Simulation summary

HfSi₅N₈ [I4̄, no. 82], +0.8% uniaxial strain along [001]; PET-MAD-S 1.6 (machine-learned potential); energy difference ΔE with respect to the unstrained lattice 0.329 meV/atom; uniaxial stress (tension positive) 1.319 GPa
InGaAsSb [Pmm2, no. 25], +1.5% biaxial strain in the (001) plane; PET-OMAD-S (machine-learned potential); energy difference ΔE with respect to the unstrained lattice 2.647 meV/atom; ⟨σ_∥⟩ (tension positive) 0.985 GPa
B20 CoSi [P213], on the lattice of CoGe; PBE; average nearest-neighbor distance ⟨d_NN⟩ 2.346 Å; average nearest-neighbor distance at the 13-coordinate Si site 2.669 Å
WSSe, two-dimensional crystal; HSE06 (remark: doubtful); EA 3.78 eV
Nb2C [P-3m1]; LAK; density of states within about 0.2 eV of the Fermi energy 0.283 states/eV per atom; mean carrier speed at the Fermi energy 3.746 10⁵ m/s
α-GeTe [R3m]; PW91; E_form -0.10 eV per atom; vs measured: formation enthalpy = -7.8 kcal/mol (298 K)
W2MoSi6 [C222], -1% biaxial strain in the (001) plane; PET-OMAD-S (machine-learned potential); V/N 13.1 A^3/atom
wurtzite AlAs [P63mc]; PBEsol+D3(BJ); bulk modulus B_0 77 GPa; vs measured: AlAs (zincblende, F-43m): bulk modulus = 77 GPa
MgGeN₂ [P3m1, no. 156], +1% biaxial strain in the (0001) plane, other dimensions held; PBEsol (remark: doubtful); shortest N–X distance (X in the first shell) 1.763 Å
WMo3S8 [P-6m2], +0.75% uniaxial strain along [11-20]; r2SCAN; hole eff. mass (directional harmonic avg.) 0.672 m0
BaPb₂Zr₃O₉ [Amm2, no. 38], +3% uniaxial strain along [100], other dimensions held; PET-OMAD-S (machine-learned potential); energy difference ΔE with respect to the unstrained lattice 9.826 meV/atom; uniaxial stress (tension positive) 6.918 GPa
LuVHg [Fmm2], -2% biaxial strain in the (010) plane; PBEsol; V/N 19.6 A^3/atom
Hf₂Ta₃O₁₀ [C2/m, no. 12]; PBEsol; E_form -2.90 eV per atom
Ni₄SiGeO₈ [F4̄3m, no. 216], -1.5% biaxial strain in the (001) plane; PBE (remark: doubtful); hole eff. mass (directional harmonic avg.) 1.676 m0
Sn₃SSeTe [P3m1, no. 156]; r2SCAN (remark: doubtful: the gap is so narrow that the bands may be inverted); electron effective mass 0.15 m0
Li2NiW2O8 [P-1], -1.5% biaxial strain in the (010) plane; SCAN; largest local spin magnetic moment μ_spin 1.662 μ_B; vs measured: Li2NiW2O8 (P-1): ordered moment = 1.8 μB (for Ni, at 1.5 K, by neutron diffraction, on a powder)
GeC [I4̄m2, no. 119]; r2SCAN; calculated band gap E_g 0.00 eV
h-BN [P6₃/mmc, no. 194], -2% biaxial strain in the (0001) plane; HSE06@PBE; calculated band gap E_g 5.00 eV; vs measured: unstrained BN (hexagonal, P63/mmc): band gap = 5.9 eV (direct)
Cu₂CdSnS₄ [I4̄2m, no. 121], on the lattice of Cu2CdSnSe4; PET-OMat-S+D3(BJ) (machine-learned potential) (remark: without LO-TO splitting); highest Γ-point phonon frequency 272 cm-1
InSb [P63mc], on the lattice of GaSb; BLYP; bulk modulus B_0 68 GPa; vs measured: unstrained InSb (F-43m): bulk modulus = 47.3 GPa
rock-salt LaP; PET-OMAD-S (machine-learned potential); V/N 26.9 A^3/atom; vs measured: volume = 27.18 Å³/atom (diffraction)
tetragonal BiOCl; PBE+D3(BJ); ε(0) 40.0
LiScF₄ [R3̄m, no. 166]; PBE; softest optical mode frequency at q = 0 (negative if unstable) -154.9 cm-1
HfTiSn3S5Se5 [P3m1], -0.75% biaxial strain in the (0001) plane; PBE+D3(BJ); energy difference ΔE with respect to the unstrained lattice 1.233 meV/atom; ⟨σ_∥⟩ (tension positive) -1.092 GPa